Simulation summary

* Na3OCl in Pm-3m, cubic, biaxially strained by +1% in the (001) plane: r²SCAN calculated smallest direct gap 2.655 eV
* NaI in Fm-3m: HSE06@PBE calculated smallest direct gap 4.656 eV; vs experimental value: band gap = 5.9 eV (300 K, Tl-activated scintillator)
* B3 beryllium telluride, biaxially strained by +1.5% in the (001) plane: GW (G0W0 from PBE) calculated smallest direct gap 4.520 eV; vs experimental value: unstrained BeTe (F-43m): smallest direct gap = 4.1 eV (298 K)
* pyrite-type ruthenium diselenide, P = 6 GPa: LDA (remark: doubtful: the gap is so narrow that the bands may be crossed or inverted) calculated smallest direct gap 0.528 eV
* zinc-blende silicon carbide, biaxially strained by -2.4% in the (001) plane: GW (G0W0 from PBE) calculated smallest direct gap 5.620 eV; vs experimental value: unstrained SiC (cubic, F-43m): smallest direct gap = 6.0 eV (300 K)
* 2H-LiNbS2, -1.5% strain along [0001], no Poisson relaxation: GGA-PBEsol calculated smallest direct gap 1.547 eV
* BN in F-43m, +3% biaxial strain in the (001) plane, other dimensions held: GW (G0W0 from PBE) calculated smallest direct gap 10.38 eV; vs experimental value: BN (hexagonal (h-BN), P63/mmc): smallest direct gap = 6.45 eV (film, doped, 300 K, photocurrent excitation spectroscopy)
* hexagonal delafossite copper scandium oxide: AM05 calculated smallest direct gap 2.452 eV; vs experimental value: CuScO2 (3-layer polytype, R-3m): optical gap = 3.88 eV (powder, UV-vis absorption spectra)
* zinc-blende cadmium telluride, biaxially strained by -1.5% in the (001) plane: r²SCAN calculated smallest direct gap 1.145 eV; vs experimental value: unstrained CdTe (β, F-43m): band gap = 1.44 eV (300 K)
* cadmium chloride in Pnnm, orthorhombic: LDA calculated smallest direct gap 2.579 eV; vs experimental value: CdCl2 (R-3m): band gap = 6.4 eV (single crystal, near-normal-incidence reflectance)
* Cd2HgSSe2 in I-4m2: HSE06@PBE calculated smallest direct gap 0.929 eV
* SrCd2P2 in P-3m1, trigonal: WC calculated smallest direct gap 0.740 eV; vs experimental value: band gap = 1.29 eV (a direct gap, at 298 K, by photoluminescence, on a powder)
* calcium chloride in Fm-3m, cubic: HSE06@PBE calculated smallest direct gap 6.435 eV; vs experimental value: CaCl2 (Pnnm): band gap = 10.5 eV (single crystal, XPS and quantum yield)
* ZnTe in F-43m, +1% uniaxial strain along [111]: HSE calculated smallest direct gap 2.220 eV; vs experimental value: unstrained ZnTe (cubic, F-43m): band gap = 2.25 eV (300 K)
* SrHgO2 in R-3m: GGA-PBEsol calculated smallest direct gap 2.859 eV
* rhombohedral perovskite LAO, P = 6 GPa: HSE06@PBE calculated smallest direct gap 5.673 eV; vs experimental value: LaAlO3 (R-3c) at ambient pressure: band gap = 5.6 eV (single crystal, optical measurement)